At the optB86b-vdW level, SrMgYTaO6 (F-43m) shows a calculated band gap of 3.19 eV.

In the lab, Bi2OS2 (P4/nmm) shows an optical gap of 0.99 eV (from a Tauc plot that assumes a direct transition, at an unstated temperature, by diffuse reflectance, on a powder). According to HSE06+D3, Bi2OS2 (P4/nmm) (at 8 GPa) has a calculated direct gap E_g,dir of 1.143 eV.

According to DFT (r2SCAN), Hf6ScGaN (P3m1) has a ΔE_f of -0.48 eV per atom.

According to SevenNet-0 (machine-learned potential), As2O2Te (I4/mmm) (remark: doubtful: it relaxed to a cell whose proportions differ from the given one's by over 8%) has a ΔE_f of -0.48 eV per atom.

At the DFT (PBEsol) level, Zn3Se2Te (I-4m2) shows a lowest optical phonon frequency at Γ (imaginary shown as negative) of 54.56 cm-1, an E_onset (α = 10 μm⁻¹) of 2.495 eV, a reflectance R at λ = 589 nm of 28.10 %, a refractive index at 589 nm of 3.237, a k at 589 nm of 0.236 and a refractive index at 193 nm of 1.785.

According to DFT (r2SCAN), Sr4Sc2C (I41/amd) (under an applied pressure of 1.5 GPa) has a unit-cell edge length a of 5.423 angstrom, a c lattice constant of 32.97 angstrom, a D_calc of 3.100 g/cm^3, an average nearest-neighbor distance ⟨d_NN⟩ of 2.822 angstrom, a shortest C–X distance (X in the first shell) of 2.613 angstrom and a longest C bond length in the first coordination shell of 2.719 angstrom.

At the TASK level, PbAl2SnO6 (Amm2) shows an E_onset (α = 10 μm⁻¹) of 3.739 eV, a reflectance R at λ = 589 nm of 12.66 %, a refractive index at 589 nm of 2.105, a k at 589 nm of 0.000, a refractive index at 193 nm of 2.361 and a k at 193 nm of 0.382.

According to DFT (r2SCAN), palmierite-type Ba3Nb2O8 (R-3m) has an orientationally averaged effective hole mass (harmonic average) of 1.709 m_0.

At the MACE-MPA-0 (machine-learned potential) level, NiPd5 (C2/m) (remark: without LO-TO splitting) shows a highest phonon wavenumber at q = 0 (without LO–TO splitting) of 219 cm-1.

According to MGGAC, CsTiSe2 (C2/c) (-2% biaxial strain in the (100) plane) has a total magnetic moment per atom of 0.25 μ_B/atom.

According to DFT (LDA), ordered Ge0.5Si0.5O2 (C2) (remark: doubtful) has an orientationally averaged effective hole mass (harmonic average) of 3.349 m_0.

According to MS0, ZnHgSSe (P2/m) has a N(E) within ~0.2 eV of E_F of 0.249 states/eV per atom.

According to DFT (LDA), CdY2GaO (P4/mmm) has a ΔE_f of -1.31 eV per atom.

At the r2SCAN+D3(BJ)-ATM level, C5H11NO2 (P21/c) (under an applied pressure of 6 GPa) shows a calculated band gap of 6.26 eV.

According to DFT (r2SCAN), ordered Hf0.5Zr0.5Ta2MoC3 (Pm) (ε_biax = -1.5% in the (010) plane) has a unit-cell edge length a of 5.334 angstrom, a unit cell dimension b of 3.160 angstrom, a c lattice constant of 10.29 angstrom, a D_calc of 12.23 g/cm^3, an average nearest-neighbor distance ⟨d_NN⟩ of 2.172 angstrom and a shortest Ta–X distance (X in the first shell) of 2.141 angstrom.

In experiments on Cu2CdSnS4 (stannite, I-42m), the band gap is 1.29 eV (direct). At the hybrid DFT (HSE06) level, Cu2CdSnS4 (Aem2) shows a calculated band gap of 0.00 eV.